Simulation summary

When ZrRuPtSi₂ (I4̄m2, no. 119) is calculated with GGA-PBEsol, the calculated band gap is 0.00 eV.
We ran WC on Sc2V2NiCu (P4/mmm) and found that its calculated band gap is 0.00 eV.
When 3R-tungsten disulfide (P = 1 GPa) is calculated with PBE+D3(BJ), the calculated band gap is 0.82 eV. Measurements on WS2 (3R, R3m) at ambient pressure find an optical gap of 2.07 eV.
We ran DFT-LDA on chalcopyrite silver gallium telluride and found that its calculated band gap is 0.29 eV. Measurements on it find a band gap of 1.32 eV (chalcopyrite, 300 K).
When ZnSnO₂ (P4mm, no. 99) is calculated with DFT-LDA, the calculated band gap is 1.41 eV.
We ran rev-vdW-DF2 on MgCdZn₂O₄ (P4mm, no. 99) (at the lattice parameters of MgCdSn₂O₄) and found that its calculated band gap is 0.00 eV.
When FeNiCl₄ (C2/m, no. 12) (+1.6% strain along the [010] axis, no transverse cell relaxation) is calculated with rev-vdW-DF2, the calculated band gap is 0.00 eV.
We ran r2SCAN meta-GGA on BaSrTi2O6 (P4/mmm) and found that its calculated band gap is 2.14 eV. In experiments on Ba0.5Sr0.5TiO3 (alloy, Pm-3m), the optical gap is 3.05 eV (film, spin-coated at 5500 rpm on Si, annealed at 850 C, Tauc plot from reflectance).
We ran r2SCAN meta-GGA on Pb₂WO₅ (C2/m, no. 12) and found that its calculated band gap is 3.36 eV. As measured, it has an optical gap of 3.9 eV (at an unstated temperature, by ultraviolet and visible reflectance, on a powder).
When Li₈GeO₆ (R3̄, no. 148) (at the lattice parameters of Li₈SnO₆) is calculated with PBE0@PBE, the calculated band gap is 6.00 eV.
We ran r²SCAN+rVV10 on cubic LAO and found that its calculated band gap is 4.00 eV. In experiments on LaAlO3 (amorphous), the band gap is 5.6 eV.
We ran PBE0@PBE on InAlP₂ (P3m1, no. 156) and found that its calculated band gap is 2.86 eV. In the lab, Al0.5In0.5P (alloy, F-43m) shows a smallest direct gap of 2.61 eV (film, 6e+17 carriers per cm³, p-type cladding layer in laser structure, photoreflectance).
When HfSiC2 (P3m1) is calculated with HSE06 hybrid DFT, the calculated band gap is 1.58 eV.
We ran RPBE on HfNi₂Si₂ (I4/mmm, no. 139) ((100) in-plane biaxial strain of +1%) and found that its calculated band gap is 0.00 eV.
We ran HSE06@PBE on Rb₂PtC₂ (P3̄m1, no. 164) and found that its calculated band gap is 1.99 eV.
We ran r²SCANh on In₄P₂AsSb (Cm, no. 8) (remark: doubtful: the step to a band edge, which was taken from another method's bands, may not hold here) and found that its calculated band gap is 0.00 eV.
When PdNi₇Ge₄Si₄ (Pm, no. 6) (+2.25% biaxial (001) strain at constant perpendicular cell length) is calculated with GGA-PBE, the calculated band gap is 0.00 eV.
We ran vdW-DF-C09 on simple cubic germanium and found that its calculated band gap is 0.00 eV.
We ran GW (G0W0 from PBE) on CsRbCl2 (P-3m1) and found that its calculated band gap is 7.62 eV.
We ran GGA-PBE on BaY₂MnO₅ (Immm, no. 71) (ε_[100] = +1.6%, uniaxial) and found that its calculated band gap is 0.00 eV.
When iron antimonate (FeSbO₄) (F222, no. 22) is calculated with HSE06 hybrid DFT, the calculated band gap is 4.04 eV.
When InAgSi₂O₆ (I4̄2m, no. 121) (P = 8 GPa) is calculated with DFT-LDA, the calculated band gap is 0.25 eV.
We ran GLLB-SC on BaPbSn₂O₆ (Amm2, no. 38) (-4.5% biaxial (100) strain at constant perpendicular cell length) and found that its calculated band gap is 4.08 eV.
We ran PW91 on VCr2AlO6 (R3) (-2% biaxial strain in the (0001) plane) (remark: not the ground state) and found that its calculated band gap is 0.19 eV.